Computed values

## LiInSe2 (I41/amd)
HISS results
calculated bandgap energy: 1.53 eV
experiment: LiInSe2 (Pna21): band gap = 2.86 eV

## Ba, thin film exposing the (0001) face, about 14 Å thick, with Ca for the outermost Ba
PBEsol results
calculated bandgap energy: 0.00 eV

## BeHgMgS3 (P3m1), (11-20) face, 3.9 Å film
HSE06@PBE results
calculated bandgap energy: 3.49 eV

## MnNaSi2O6 pyroxene
HSE06 results
calculated bandgap energy: 2.93 eV

## Au5Ti3 (P4/mmm), (110) face, 4.8 Å film
HISS results
calculated bandgap energy: 0.00 eV

## SrTlO2Br (P21/m), (010) surface, 6.5 Å film
HSE03 results
calculated bandgap energy: 3.24 eV

## ZnSnSSe (P3m1), two-dimensional (2D) nanosheet, 3 layers
r²SCAN+rVV10 results
calculated bandgap energy: 0.92 eV

## CuCsSe (Cmcm), (100) face, 8.2 Å film
LDA results
remark: doubtful: the gap is so narrow that the bands may be crossed or inverted
calculated bandgap energy: 0.10 eV

## Ag3Zn3Al2 (C2/m), (010) surface, 11.4 Å film
HSE06 results
calculated bandgap energy: 0.00 eV

## ilmenite-type ZnSiO3
HSE06 results
calculated bandgap energy: 5.89 eV

## ThOPo (P4/nmm), two-dimensional (2D) nanosheet, 1 layer
HISS results
calculated bandgap energy: 1.73 eV

## kotulskite (PdTe), (11-20) face, 12.5 Å film
r2SCAN results
calculated bandgap energy: 0.00 eV
experiment: bulk PdTe (P63/mmc): band gap = 0 eV (a metal, no gap)